First-principles data

Within AM05, Ba₂LaRuO₆ (R3̄, #148) (remark: not the ground state) is found to have a theoretical energy gap between occupied and unoccupied states of 0.024 eV. Within HSE06, ScCuZrSe₄ (Imma, #74) is found to have a theoretical largest gap near EF of 0.427 eV and a theoretical energy gap between occupied and unoccupied states of 0.427 eV. Within r2SCAN, an Y₅Te(1 1 0) slab (P4/mmm, #123) (5.4 Å thick film) is found to have a theoretical electronic band gap of 0.00 eV. In₂Sb₂TeS₅ (Cm, #8) was studied in r2SCAN+D3(BJ), where its mean nearest-neighbour (NN) distance of sulfur for a coordination number of 3 equals 2.636 Å and its mean nearest-neighbour (NN) distance of tellurium for a coordination number of 3 equals 3.028 Å. Within PBEsol+D3, a Cd₂HgSSe₂(1 0 0) slab (I4̄m2, #119) (4.3 Å thick film) is found to have a specific surface energy of 0.45 J/m2. PtSnSe (Pca2₁, #29) was studied in r2SCAN, where its enthalpy of formation equals -0.64 eV per atom. Fr₈Hg₂As₃P (Pm, #6) was studied in HSE06, where its enthalpy of formation equals -0.40 eV per atom. Within MS-PBEl, LaY₅SbAs₅ (P1, #1) is found to have a density of states within about 0.4 eV of the Fermi energy of 0.120 states/eV per atom. Within r2SCAN, BaCaSn (Pnma, #62) is found to have an enthalpy of formation of -0.83 eV per atom. Co2PtNi2 (C2/m) was studied in HSEsol, where its magnetization M equals 1.21 μB/atom. A neutral missing indium atom (VIn) (site 1 of 2) in CsYIn₂Cl₆ (R3, #146) (30 atoms per supercell, pure elements as reference) was studied in BLYP (remark: doubtful: it includes the strain energy of another functional's geometry), where its defect formation enthalpy ΔHf equals 2.18 eV. A phosphorus-for-nitrogen substitution (PN) (site 3 of 4) in Y₆ScInN₈ (P2/m, #10) (on 1 of 16 sublattice sites) was studied in DD-PBE0, where its theoretical largest gap near EF equals 1.177 eV and its theoretical energy gap between occupied and unoccupied states equals 1.177 eV. Within GAM, a bromine-for-tellurium substitution (BrTe) (next to 3 Hf) in a sheet of Hf₃SnSe₆Te₂ (on 1 of 6 sublattice sites) (remark: doubtful: it includes the strain energy of another functional's geometry) is found to have a substitution energy E_sub of -1.43 eV. Within GW (G0W0@HSE06), a gallium-for-tantalum substitution (GaTa) (site 1 of 2) in BiTaO₄ (P1̄, #2) (on 1 of 4 sublattice sites) is found to have a theoretical largest gap near EF of 2.385 eV and a theoretical energy gap between occupied and unoccupied states of 1.642 eV. Experimentally, undoped BiTaO4 (P-1) has a band gap of 3.06 eV (powder, UV-vis diffuse reflectance). A zinc-for-gold substitution (ZnAu) (site 3 of 4) in Au₄Ga₃Sb₃ (P3m1, #156) (on 1 of 12 sublattice sites) was studied in PBEsol, where its density of states within about 0.4 eV of the Fermi energy equals 0.364 states/eV per atom. An antimony-for-tellurium substitution (SbTe) (next to 3 W) in WMoSe₂Te₂ (Pmm2, #25) (on 1 of 8 sublattice sites) was studied in LDA, where its theoretical largest gap near EF equals 0.511 eV and its theoretical energy gap between occupied and unoccupied states equals 0.000 eV. Within HSE06, TlCuBiCl₆ (C2, #5) is found to have a magnetization M of 0.11 μB/atom. A neutral missing cadmium atom (VCd) in Cu₂CdGeS₄ (I4̄2m, #121) (calculated in a cell of 32 atoms) was studied in PBEsol, where its theoretical largest gap near EF equals 0.600 eV and its theoretical energy gap between occupied and unoccupied states equals 0.000 eV. In the lab, undoped Cu2CdGeS4 (orthorhombic wurtzite-like, Pmn21) shows a band gap of 2.05 eV (quoted from earlier experiment). Within r2SCAN, a neutral P-on-Al antisite (3-fold site) in Al2B2P3Sb (R3m) (32-atom cell) is found to have an average outward displacement of the defect's nearest neighbors of 0.008 Å and a maximum atomic displacement in the host lattice of 0.104 Å. Ti₃C₂N (Immm, #71) was studied in r2SCAN, where its enthalpy of formation equals -1.39 eV per atom. Within HSE06, the (11-20) surface of ZrAuCu (P-6m2) (6.7 Å film) is found to have a WF of 4.29 eV. Within SG4, a BaSn₂Te₃(0 1 0) slab (P1̄, #2) (14.0 Å thick film) is found to have a theoretical electronic band gap of 0.82 eV. LaFeIrSi₂ (I4̄m2, #119) was studied in PBEsol, where its enthalpy of formation equals -0.88 eV per atom. a HfTaSi(1 0 0) slab (P4/nmm, #129) (9.5 Å thick film) was studied in HSE06, where its WF equals 4.27 eV.